Computed values

Calculations on La2Lu2Ge2O (space group I4/mmm) with optPBE-vdW yield a density of states within about 0.4 eV of the Fermi level of 0.742 states/eV per atom.

Calculations on Mg4ZnSiAl4 (space group Pmma) (2/2 SL) with DFT (r2SCAN) yield a density of states within about 0.4 eV of the Fermi level of 0.355 states/eV per atom.

Calculations on HfTiInGa (space group P4mm) with hybrid DFT (HSE06) yield a density of states within about 0.4 eV of the Fermi level of 0.500 states/eV per atom.

With DFT (LDA), we obtain for Au2NiGa (space group I4/mmm) a density of states within about 0.4 eV of the Fermi level of 0.506 states/eV per atom.

Calculations on Ba2FeRuO6 (space group Fm-3m) with PBEsol+U yield a density of states within about 0.4 eV of the Fermi level of 0.406 states/eV per atom, a spin polarisation near the Fermi level of 39.62 % and a largest spin moment on one atom of 4.009 μB.

Calculations on BaSrMg4Cu2In2 (space group P4mm) (1/1 SL) with vdW-DF-cx yield a density of states within about 0.4 eV of the Fermi level of 0.643 states/eV per atom.

Calculations on NbMoWAl (space group P4/mmm) (2/2 SL) with rev-vdW-DF2 yield a density of states within about 0.4 eV of the Fermi level of 0.838 states/eV per atom.

Calculations on Mg2SiAl2 (space group P2/m) with WC yield a density of states within about 0.4 eV of the Fermi level of 0.391 states/eV per atom.

Calculations on Zr2Ti2Mn3Rh (space group P4mm) (2 + 2 superlattice) with DFT (PBEsol) yield a density of states within about 0.4 eV of the Fermi level of 0.869 states/eV per atom, a spin polarisation near the Fermi level of -29.86 % and a largest spin moment on one atom of 0.953 μB.

With DFT (LDA), we obtain for Co2PdNi3 (space group P3m1) a density of states within about 0.4 eV of the Fermi level of 1.338 states/eV per atom, a spin polarisation near the Fermi level of -61.74 % and a largest spin moment on one atom of 1.698 μB.

Calculations on 2H-TaS2 (space group P63/mmc) with DFT (LDA) yield a density of states within about 0.4 eV of the Fermi level of 0.648 states/eV per atom.

Calculations on LaAg2AlIn (space group I4mm) (3/3 SL) with TM yield a density of states within about 0.4 eV of the Fermi level of 0.636 states/eV per atom.

Calculations on LuHfMnNi2 (space group Pmmm) (1 + 1 superlattice) with DFT (PBEsol) yield a density of states within about 0.4 eV of the Fermi level of 1.012 states/eV per atom, a spin polarisation near the Fermi level of -14.59 % and a largest spin moment on one atom of 2.771 μB.

Calculations on Ti6AgAu (space group F4_132) (2/2 SL) with BEEF-vdW yield a density of states within about 0.4 eV of the Fermi level of 1.274 states/eV per atom.

With DFT (LDA), we obtain for CdTeSe2 (space group C2/m) a density of states within about 0.4 eV of the Fermi level of 0.233 states/eV per atom.

Calculations on hcp Al (space group P63/mmc) with GW (G0W0@PBEsol) yield a density of states within about 0.4 eV of the Fermi level of 0.408 states/eV per atom.

With v2-sregTM, we obtain for Sc4InGaS2 (space group P-6m2) (1/1 SL) a density of states within about 0.4 eV of the Fermi level of 0.550 states/eV per atom.

Calculations on BaSrNi2Zn2Si2Ge2 (space group C222) (1/1 SL) with HLE17 yield a density of states within about 0.4 eV of the Fermi level of 0.335 states/eV per atom.

With DFT (PBEsol), we obtain for LaNiSnN (space group P4/nmm) a density of states within about 0.4 eV of the Fermi level of 0.411 states/eV per atom and a highest zone-centre vibration of the computed cell of 525.2 cm⁻¹.

Calculations on L12 CrPt3 (space group Pm-3m) with PBEsol+SOC yield a density of states within about 0.4 eV of the Fermi level of 1.069 states/eV per atom, a largest spin moment on one atom of 2.644 μB and a largest orbital moment on one atom, in size of 0.148 μB. In the lab, CrPt3 (Pm-3m) shows an ordered moment of 2.88 μB (for Cr, polarized neutron diffraction).

Calculations on Cu3FeSe2S2 (space group P-42m) (2/2 SL) with DFT (LDA) yield a density of states within about 0.4 eV of the Fermi level of 0.512 states/eV per atom, a spin polarisation near the Fermi level of 42.10 %, a largest spin moment on one atom of 2.515 μB, a magnetocrystalline anisotropy (positive for an easy axis) of -0.014 meV/atom, a magnetocrystalline anisotropy per volume (positive for an easy axis) of -0.127 MJ/m³ and an orbital moment of the most magnetic element of 0.034 μB.

Calculations on Cu6InSn (space group P4/nmm) (2/2 SL) with DFT (r2SCAN) yield a density of states within about 0.4 eV of the Fermi level of 0.249 states/eV per atom.

With DFT (r2SCAN), we obtain for Er2SbSe (space group R-3m) (remark: doubtful: the cells may be in different spin or electronic states, so their differences needn't come from the stated change) a density of states within about 0.4 eV of the Fermi level of 1.435 states/eV per atom, a spin polarisation near the Fermi level of -94.11 % and a largest spin moment on one atom of 2.529 μB.

With r2SCAN+SOC, we obtain for WB2 (space group R-3m) a density of states within about 0.4 eV of the Fermi level of 0.146 states/eV per atom.

With MS2, we obtain for HfZrB4 (space group P6/mmm) (2/2 SL) a density of states within about 0.4 eV of the Fermi level of 0.096 states/eV per atom.

With DFT (PBEsol), we obtain for GdScCu4 (space group Pmna) (2/2 SL) a density of states within about 0.4 eV of the Fermi level of 0.730 states/eV per atom, a spin polarisation near the Fermi level of -6.79 % and a largest spin moment on one atom of 7.020 μB.

Calculations on La2PdPtGa2N2 (space group P-4m2) (1/1 SL) with DFT (PBEsol) yield a density of states within about 0.4 eV of the Fermi level of 0.330 states/eV per atom.

With hybrid DFT (HSE06), we obtain for BaMg3Ag2 (space group P6/mmm) a density of states within about 0.4 eV of the Fermi level of 0.481 states/eV per atom.

Calculations on SnSb (space group Pmna) (4/4 SL) with hybrid DFT (HSE06) yield a density of states within about 0.4 eV of the Fermi level of 0.419 states/eV per atom.

With GFN1-xTB (tight binding), we obtain for NbSeS (space group R-3m) (4/4 SL) a density of states within about 0.4 eV of the Fermi level of 1.094 states/eV per atom.

Calculations on RuNi (space group P4/nmm) with WC yield a density of states within about 0.4 eV of the Fermi level of 1.363 states/eV per atom.

With WC, we obtain for Ti2FeIr (space group Fm-3m) a density of states within about 0.4 eV of the Fermi level of 0.688 states/eV per atom, a spin polarisation near the Fermi level of 43.97 %, a largest spin moment on one atom of 1.133 μB, a magnetocrystalline anisotropy (positive for an easy axis) of 0.000 meV/atom, a magnetocrystalline anisotropy per volume (positive for an easy axis) of 0.000 MJ/m³ and an orbital moment of the most magnetic element of 0.011 μB.